First-principles data

PBEsol gives Ge1 O4 Zn2 (No. 122) a cell volume per atom of 12.0 Å^3/atom. In the lab, Ge1 O4 Zn2 (R-3) shows a volume of 13.41 Å³/atom (diffraction).
r2SCAN+rVV10 predicts that S2 Se4 Sn3 (No. 164) (in the Zr$_{3}$S$_{2}$Se$_{4}$ lattice) has an average nearest-neighbor distance of 2.658 Å and an avg. NN distance at the Sn site (6 neighbors) of 2.659 Å.
PBEsol gives Hf2 Li1 Ti1 (No. 123) a cell volume per atom of 19.3 Å^3/atom.
PBEsol gives Ba2 O9 Sr1 Zr3 (No. 194) an E$_{form}$ of -3.29 eV per atom.
LDA predicts that La1 O4 Sb1 (No. 65) (remark: without LO-TO splitting) has an ω$_{max}$(Γ) of 729 cm^-1.
HSE03 gives Ir1 P1 S1 (No. 198) (under uniaxial strain of +3.6% in the [001] direction) a frequency of the lowest Γ-point optical mode (negative values denote imaginary frequencies) of 135.9 cm^-1.
HSE06 predicts that C4 Nb2 Ta1 Ti1 (No. 25) has a cell volume per atom of 10.8 Å^3/atom.
BEEF-vdW gives Ga2 N1 P1 (No. 160) (+3% equibiaxial strain in (0001)) a cell volume per atom of 17.1 Å^3/atom.
r2SCAN predicts that Ruddlesden-Popper K$_{3}$Zn$_{2}$F$_{7}$ (+2.4% equibiaxial strain in (100)) has a calculated minimum direct band gap of 6.199 eV.
optPBE-vdW gives C1 Ge2 Si4 Sn1 (No. 6) (-1% equibiaxial strain in (001)) a near-Fermi-level density of states (DOS, window half-width ≈ 0.2 eV) of 0.132 states/eV per atom, an E(ε) − E(0) of 2.231 meV atom⁻¹ and a mean in-plane stress (negative in compression) of -1.624 GPa.
PBEsol predicts that ZnCd3P8 (P1) has a mean high-frequency relative permittivity of 10.17 and a mean long-wavelength refractive index of 3.189.
LDA predicts that As1 Bi1 O6 Sr1 (No. 149) has a frequency of the lowest Γ-point optical mode (negative values denote imaginary frequencies) of 105.0 cm^-1, a mean high-frequency relative permittivity of 4.195, a mean long-wavelength refractive index of 2.048 and a n$_{e}$ − n$_{o}$ of -0.345.
HSE12 gives As1 Ga1 Na1 (No. 12) (P = 6 GPa) a calculated band gap E$_{g}$ of 1.16 eV.
PBEsol predicts that Ca4 Pd1 Pt1 (No. 12) has an avg. NN distance at the Ca site (3 neighbors) of 2.820 Å.
r2SCAN predicts that Fe1 Ir2 Rh1 (No. 119) (P = 4 GPa) has a cell volume per atom of 13.5 Å^3/atom.
r2SCAN predicts that Au1 Ba1 O2 (No. 12) has a cell volume per atom of 23.3 Å^3/atom.
BEEF-vdW predicts that SrIr5 (P6/mmm) has a near-Fermi-level density of states (DOS, window half-width ≈ 0.2 eV) of 1.462 states/eV per atom, a modulus of rigidity (Hill average) of 73.27 GPa, an aggregate Young's modulus Y (VRH) of 194.5 GPa, an elastic stiffness constant C$_{11}$ of 253.0 GPa, an elastic stiffness constant C$_{12}$ of 128.5 GPa and an elastic stiffness constant C$_{13}$ of 141.6 GPa.
r2SCAN predicts that Co2 Hf1 Si2 (No. 139) has a lattice parameter along the a axis of 3.698 Å, a c of 9.554 Å, a density of 8.960 g/cc, an average nearest-neighbor distance of 2.347 Å, a distance from silicon to the closest atom in its first coordination shell of 2.218 Å and a longest Si bond length in the first coordination shell of 2.326 Å.
HSEsol predicts that Cu2 Nb1 (No. 139) has a cell volume per atom of 13.5 Å^3/atom.
PBEsol gives Bi2 Ge1 O5 (No. 36) (+2% equibiaxial strain in (001)) an ε(0) of 38.1.
r2SCAN predicts that ordered Al$_{0.25}$In$_{0.75}$P (No. 215) has a cell volume per atom of 24.3 Å^3/atom.
PBEsol gives B2 P1 Sb1 (No. 115) (in the B$_{2}$PAs lattice) a calculated band gap E$_{g}$ of 0.33 eV.
PBEsol gives Mn3 Pb1 (No. 63) a cell volume per atom of 14.0 Å^3/atom.
vdW-DF-cx predicts that Si1 Zn1 (No. 62) (in the MgSi lattice) has a calculated band gap E$_{g}$ of 0.00 eV.
SCAN gives Se2 Si1 (No. 140) (remark: doubtful: it includes the strain energy of another functional's geometry) an E$_{form}$ of -0.47 eV per atom. Measurements on Se2 Si1 (phase not stated) find a formation enthalpy of -177.6 kJ/mol, or -0.6136 eV/atom (single crystal, 298.15 K, fluorine combustion calorimetry).
SOGGA predicts that CsCl-type PdIn (under uniaxial strain of +1.5% in the [111] direction) has a near-Fermi-level density of states (DOS, window half-width ≈ 0.2 eV) of 0.336 states/eV per atom, an average v$_{F}$ of 10.26 10⁵ m/s, an E(ε) − E(0) of 1.651 meV atom⁻¹ and a uniaxial stress (tension positive) of 2.363 GPa.
r2SCAN-L gives C1 N2 Nb2 Ti1 (No. 139) a cell volume per atom of 10.7 Å^3/atom.
r2SCAN gives Ca2SnO4 (Pbam) (at 9 GPa) a lattice parameter along the a axis of 5.648 Å, a lattice constant b of 9.459 Å, a c of 3.213 Å, a density of 5.086 g/cc, an average nearest-neighbor distance of 2.121 Å and a distance from calcium to the closest atom in its first coordination shell of 2.299 Å. In experiments on Ca2SnO4 (Pbam), a = 5.754, b = 9.702, c = 3.266 Å (diffraction, on the paper's own axes).
HSE06 predicts that Au4 V1 (No. 12) has an E$_{form}$ of -0.19 eV per atom.
HSE06 gives NiAs-type MgSe (No. 194) (+1% equibiaxial strain in (0001)) a calculated band gap E$_{g}$ of 3.30 eV. Experiment gives unstrained MgSe (zinc blende, F-43m) a band gap of 4.05 eV (300 K).
PBEsol gives O3 Ru1 Y1 (No. 62) a near-Fermi-level density of states (DOS, window half-width ≈ 0.4 eV) of 0.578 states/eV per atom, a spin polarisation in the vicinity of the Fermi level of -30.46 %, a modulus of rigidity (Hill average) of 67.96 GPa, an aggregate Young's modulus Y (VRH) of 183.9 GPa, a largest single-site spin moment (m$_{max}$) of 0.586 Bohr magnetons and a VRH Poisson's ratio of 0.353. As measured, it has an ordered moment of 0.33 μB (for Ru, 1.7 K, neutron powder diffraction).
HSE06+D3 gives Cl1 F2 La1 (No. 166) a calculated minimum direct band gap of 7.334 eV.